rVV10 gives NbNiTe [P3m1] a lowest q = 0 optical phonon frequency ν_opt (minus sign if imaginary) of 124.6 cm-1.
PBEsol gives PdCo2Si2 [P4/mbm] a ΔHf of -0.62 eV per atom.
LDA predicts that beta-gallium(II) sulfide [P63/mmc] (remark: without LO-TO splitting) has a highest optical phonon frequency at Γ of 376 cm-1. When GaS (P63/mmc) is measured, the highest zone-centre phonon is 359 cm⁻¹ (layered hexagonal, Raman spectroscopy).
PET-OMat-S (machine-learned potential) predicts that Sn2Si5Ge [Pm] has a ΔHf of 0.10 eV per atom.
r2SCAN predicts that MoP (molybdenum phosphide) [P-6m2] has a (ρλ)_ab of 12.96 10⁻¹⁶ Ω m² and a c-axis resistivity–mean free path product of 9.264 10⁻¹⁶ Ω m².
MACE-MPA-0 (machine-learned potential) gives Li2TlAsI6 [R-3] (-1% uniaxial strain along [0001]) an atomic volume of 39.4 Å^3/atom.
SOGGA gives Sn2Mg2P3As [C2] (+0.75% (001) biaxial strain) an elastic strain energy of 0.758 meV atom⁻¹ and an average in-plane stress (tensile positive) of 0.649 GPa.
PBEsol predicts that famatinite Cu3SbS4 [I-42m] (-2% uniaxial strain along [100]) has a lowest q = 0 optical phonon frequency ν_opt (minus sign if imaginary) of 73.95 cm-1.
r2SCAN gives TiNaSe2 [I-4m2] a calculated band-gap energy of 0.00 eV.
r2SCAN predicts that BSi2As [I-42d] (+1% biaxial strain in the (100) plane) has an elastic strain energy of 2.345 meV atom⁻¹ and an average in-plane stress (tensile positive) of 2.284 GPa.
PBEsol gives HfSnGe2 [P3m1] a calculated band-gap energy of 0.00 eV.
PET-OMAD-S (machine-learned potential) gives CsRbTe [F-43m] an elastic Debye temperature θD of 100.2 K.
rigid-ion Morse (force field) predicts that TiGeO4 [I-4m2] has an atomic volume of 10.8 Å^3/atom.
vdW-DF3-opt2 gives zinc-blende SiGe [F-43m] (+4.5% shear strain between [001] and [110]) an elastic strain energy of 9.332 meV atom⁻¹ and a shear stress τ of 3.093 GPa.
LDA gives TiRu2Hf [P4/mmm] an atomic volume of 15.0 Å^3/atom.
rSCAN predicts that CaSrBa2 [Cmmm] has a near-Fermi-level density of states (DOS, window half-width ≈ 0.2 eV) of 1.206 states/eV per atom.